First-principles data

With r2SCAN meta-GGA, we obtain for KNa₂AsO₄ (I4̄2m) a ρ of 3.14 g/cc, an energy above the lowest-energy combination of other phases of -9 meV/atom and an energy of cohesion of 4.03 eV atom⁻¹.
With r2SCAN+rVV10, we obtain for HoPO₄ (I4₁/amd) a bulk modulus B0 of 166 GPa. Experiment gives it a bulk modulus of 152 GPa (zircon, single crystal, 300 K, high-pressure single-crystal XRD).